Calculated properties

Q: What does LAK give for lead vanadium oxide (PbV<sub>2</sub>O<sub>6</sub>) (P-31m) (remark: doubtful: it includes the strain energy of another functional's geometry)?
A: The formation energy is -2.36 eV per atom.
In the lab, PbV2O6 (Pnma) shows a formation enthalpy of -1842 kJ/mol (room-temperature solution calorimetry).

Q: What does SevenNet-l3i5 (machine-learned potential) give for perovskite-type Mn<sub>4</sub>C?
A: The bulk modulus is 88 GPa.

Task: estimate the r2SCAN result for CsHP2MoO9 (P21/c).
Answer: elastic Debye temperature 245.2 K

Q: What does r2SCAN give for CaAgZnSi2 (F222) (F222 order)?
A: The density is 4.861 g/cm³, the mean distance to the nearest neighbour is 2.577 Å, the lattice constant a is 5.916 Å, the lattice constant b is 10.47 Å and the lattice constant c is 17.84 Å.

Task: estimate the HISS result for MoRu<sub>8</sub> intermetallic (I4/mmm).
Answer: computed band gap 0.00 eV

Q: What does r2SCAN give for Fe<sub>2</sub>CoPt<sub>2</sub>Ni<sub>3</sub> intermetallic (Pmmm) (at 4 GPa)?
A: The density of states within about 0.2 eV of the Fermi level is 0.417 states/eV per atom, the spin polarisation near the Fermi level is -28.13 % and the largest spin moment on one atom is 3.241 μB.

Task: estimate the WC result for LiLa2RuO6 (C2/m) (remark: doubtful: it includes the strain energy of another functional's geometry).
Answer: formation energy -2.69 eV per atom

Q: What does r2SCAN give for Ni<sub>2</sub>PdIn<sub>2</sub> intermetallic (P3m1) (on the lattice of Ni2CuIn2)?
A: The mean distance to the nearest neighbour is 2.498 Å and the mean distance from the Pd site to its 11 nearest neighbours is 2.749 Å.

Task: estimate the SevenNet-0 (machine-learned potential) result for CrFe<sub>2</sub>Ni<sub>5</sub> intermetallic (I4/mmm).
Answer: formation energy -0.03 eV per atom

Q: What does PBEsol give for MgLi<sub>2</sub>SiTe<sub>4</sub> (I-42m)?
A: The electron effective mass is 0.34 electron masses.

Q: What does LDA give for tungsten molybdenum sulfide (W<sub>3</sub>MoS<sub>8</sub>) (Imm2) (at 4 GPa)?
A: The hole mass (harmonic mean over directions) is 0.530 m_e.

Task: estimate the optPBE-vdW result for KCO<sub>2</sub>H (Cmcm) (+1% biaxial strain in the (100) plane).
Answer: computed band gap 4.31 eV

Q: What does HSE06 give for SrPtGa<sub>6</sub> intermetallic (P4/mmm)?
A: The density of states within about 0.2 eV of the Fermi level is 0.236 states/eV per atom.

Q: What does r2SCAN give for AlCoAg<sub>14</sub> intermetallic (Cmmm)?
A: The density of states within about 0.4 eV of the Fermi level is 0.364 states/eV per atom, the spin polarisation near the Fermi level is -31.24 % and the largest spin moment on one atom is 1.967 μB.

Task: estimate the HSE06 result for BaSrAgBi intermetallic (F-43m) (-2% biaxial strain in the (111) plane) (remark: doubtful: the gap is so narrow that the bands may be crossed or inverted).
Answer: computed smallest direct gap 0.500 eV

Task: estimate the PBEsol result for SrAg<sub>2</sub>GeO<sub>4</sub> (I222).
Answer: formation energy -1.45 eV per atom

Q: What does MS2 give for BeHg<sub>3</sub>SeTe<sub>3</sub> (Amm2) (at 3 GPa)?
A: The volume is 28.1 Å³ per atom.

Q: What does PET-MAD-S 1.6 (machine-learned potential) give for TaV<sub>6</sub> intermetallic (I4/mmm)?
A: The lowest optical phonon at the zone centre (negative if imaginary) is 57.91 cm⁻¹.

Q: What does PBEsol give for barium nickel oxide (Ba<sub>3</sub>Ni<sub>2</sub>O<sub>6</sub>) (I4/mmm) (-0.8% biaxial strain in the (100) plane)?
A: The density of states within about 0.4 eV of the Fermi level is 0.620 states/eV per atom, the spin polarisation near the Fermi level is -0.01 %, the largest spin moment on one atom is 0.530 μB, the energy relative to the unstrained cell is 1.002 meV/atom and the mean in-plane stress, positive in tension is -1.191 GPa.

Q: What does PBEsol give for Ta2Pd3Pt3 (Pmmm)?
A: The computed band gap is 0.00 eV.

Q: What does SevenNet-l3i5 (machine-learned potential) give for Al2HfVN4 (R3m)?
A: The bulk modulus is 304 GPa.

Task: estimate the r2SCAN result for GaInPAs (Pmm2).
Answer: computed band gap 0.72 eV

Q: What does r²SCAN+rVV10 give for SrAsH (R3m) (+1.5% biaxial strain in the (0001) plane, other dimensions held)?
A: The electron effective mass is 0.38 electron masses.

Q: What does PET-MAD-S 1.6 (machine-learned potential) give for VAgZn<sub>6</sub> intermetallic (P4/mmm) (remark: doubtful: it relaxed to a cell whose proportions differ from the given one's by over 8%)?
A: The shear modulus (Hill average) is 33.79 GPa, the Young's modulus (Hill average) is 91.17 GPa, the elastic constant C11 is 132.7 GPa, the elastic constant C12 is 77.44 GPa, the elastic constant C13 is 90.69 GPa and the elastic constant C33 is 123.5 GPa.

Q: What does HSEsol give for palladium copper boride (Pd<sub>6</sub>Cu<sub>2</sub>B) (Fm-3m) (on the lattice of Pd6Ag2B)?
A: The computed band gap is 0.00 eV.

Task: estimate the HSE06 result for yttrium scandium thallium telluride (YScTl<sub>2</sub>Te<sub>4</sub>) (P2/m).
Answer: elastic Debye temperature 182.8 K

Task: estimate the PBEsol result for Pu<sub>2</sub>SOF<sub>2</sub> (I222).
Answer: magnetic moment 1.67 μB per atom

Q: What does r2SCAN give for Al<sub>5</sub>NAs<sub>2</sub>P<sub>2</sub> (R3m)?
A: The volume is 19.3 Å³ per atom.

Q: What does HSE06 give for nickel telluride (Ni<sub>3</sub>Te<sub>4</sub>) (R-3m) (at 10 GPa)?
A: The density of states within about 0.2 eV of the Fermi level is 0.503 states/eV per atom.

Task: estimate the r2SCAN result for MnPtAu<sub>2</sub> intermetallic (P4/mmm) (remark: not the ground state).
Answer: density of states within about 0.2 eV of the Fermi level 0.178 states/eV per atom, mean Fermi velocity 8.441 10⁵ m/s, spin polarisation near the Fermi level -4.04 %, largest spin moment on one atom 4.448 μB and orbital moment of the most magnetic element 0.017 μB

Q: What does HSE06 give for hafnium nickel silicide (Hf<sub>2</sub>NiSi<sub>2</sub>) (C2/m) (-1.2% biaxial strain in the (001) plane)?
A: The volume is 15.3 Å³ per atom.

Q: What does EAM (force field) give for Pd<sub>7</sub>Pb intermetallic (Fm-3m) (at 8 GPa)?
A: The volume is 15.6 Å³ per atom.